When Y2AlN3 in P-3m1, #164 (at 3 GPa) is calculated with SevenNet-l3i5 (machine-learned potential), the cell volume per atom is 12.5 A^3/atom. We ran DFT-PBEsol on In2PSb in R-3m, #166 (+1% (0001) biaxial strain) and found that its cell volume per atom is 23.9 A^3/atom. We ran DFT-PBE on Cu2Zn3O5 in Imm2 and found that its cell volume per atom is 12.1 A^3/atom. We ran DFT-PBEsol on NaCl-type SnSb (+3% (001) biaxial strain) and found that its cell volume per atom is 29.5 A^3/atom. Experimentally, unstrained SnSb (Fm-3m) has a volume of 28.79 Å³/atom (diffraction). We ran DFT-PBEsol on Co4HfZrSi4 in C2/m, #12 (-1% (010) biaxial strain) and found that its cell volume per atom is 12.9 A^3/atom. When MgSn5O6 in P4mm, #99 is calculated with rev-vdW-DF2, the cell volume per atom is 17.9 A^3/atom. We ran DFT-r2SCAN on Ba2ZrTiO6 in P4/mmm, #123 (uniaxial strain ∥ [001]: -1%) and found that its cell volume per atom is 13.7 A^3/atom. We ran DFT-r2SCAN on HfNbCr2Mo4 in P4/mmm (+2% uniaxial strain along [001]) and found that its cell volume per atom is 15.5 A^3/atom. When Ga2AlPAs2 in I-4m2 (+2% biaxial strain in the (001) plane) is calculated with DFT-PBE, the cell volume per atom is 23.2 A^3/atom. We ran DFT-PBE on Sr2CaO3 in P-3m1, #164 and found that its cell volume per atom is 16.4 A^3/atom. When Hf2ZrSiO8 in Pmm2, #25 is calculated with DFT-PBE, the cell volume per atom is 10.9 A^3/atom. We ran SevenNet-l3i5 (machine-learned potential) on TaV2MoCN3 in P3m1, #156 and found that its cell volume per atom is 9.9 A^3/atom. When AlB3N4 in P-6m2, #187 (at 1.5 GPa) is calculated with PBE+D3(BJ), the cell volume per atom is 10.2 A^3/atom. When Au3Ge in Fm-3m, #225 (at 15 GPa) is calculated with PET-OMat-S (machine-learned potential), the cell volume per atom is 16.5 A^3/atom. When TiSnS4 in P3m1, #156 (uniaxial strain ∥ [11-20]: -0.75%) is calculated with PBE+D3(BJ), the cell volume per atom is 20.6 A^3/atom. We ran DFT-PBE on K2SnF6 in Fm-3m, #225 and found that its cell volume per atom is 18.7 A^3/atom. When AlSc2N3 in P-3m1, #164 is calculated with DFT-PBEsol, the cell volume per atom is 10.2 A^3/atom. We ran PBE+D3(BJ) on MoSeTe in P63mc, #186 (+0.8% (0001) biaxial strain) and found that its cell volume per atom is 21.9 A^3/atom. We ran DFT-PBE on TaGe2 in Pnma and found that its cell volume per atom is 17.2 A^3/atom. When TaGe2 (P6222) is measured, the volume is 15.79 Å³/atom (diffraction). We ran DFT-PBEsol on Co2NiSi6 in P-3m1, #164 and found that its cell volume per atom is 12.6 A^3/atom. When LuNi2B2C in I4/mmm, #139 is calculated with PET-OMat-S (machine-learned potential), the cell volume per atom is 10.5 A^3/atom. We ran MACE-MPA-0 (machine-learned potential) on MnNbAs2 in P-3m1, #164 (+1% (0001) biaxial strain) and found that its cell volume per atom is 17.1 A^3/atom. When Ge3Si3N8 in R-3m (+1% biaxial strain in the (0001) plane) is calculated with DFT-PBE, the cell volume per atom is 9.5 A^3/atom. When OsSi in Pm-3m, #221 is calculated with PET-OMat-S (machine-learned potential), the cell volume per atom is 13.0 A^3/atom. When OsSi (P213) is measured, the volume is 13.22 Å³/atom (diffraction). We ran PBE+U on CsMn2Ta3O10 in P4/mmm, #123 and found that its cell volume per atom is 14.9 A^3/atom. We ran DFT-PBEsol on MnFe2PdNi2 in Cm (+2.4% biaxial strain in the (001) plane) and found that its cell volume per atom is 12.1 A^3/atom. We ran SevenNet-0+D3(BJ) (machine-learned potential) on β-MgCl2 and found that its cell volume per atom is 22.5 A^3/atom. Measurements on MgCl2 (P-3m1) find a volume of 22.68 Å³/atom (diffraction). We ran DFT-PBEsol on CrP in P63/mmc, #194 and found that its cell volume per atom is 11.9 A^3/atom. In the lab, CrP (Pnma) shows a volume of 12.47 Å³/atom (diffraction). When HfTaN in Pmn21, #31 (Pmn21 atomic arrangement with 42% mixed pairs) is calculated with DFT-PBEsol, the cell volume per atom is 13.9 A^3/atom. When W5GeSi2 in Ima2 (+2.4% biaxial strain in the (100) plane) is calculated with DFT-PBEsol, the cell volume per atom is 14.9 A^3/atom. We ran SevenNet-0 (machine-learned potential) on Ba2ZrSnO6 in P4/mmm (-1.2% biaxial strain in the (110) plane) and found that its cell volume per atom is 14.8 A^3/atom. We ran PBE+D3(BJ) on AlBP2 in P-3m1, #164 and found that its cell volume per atom is 14.2 A^3/atom.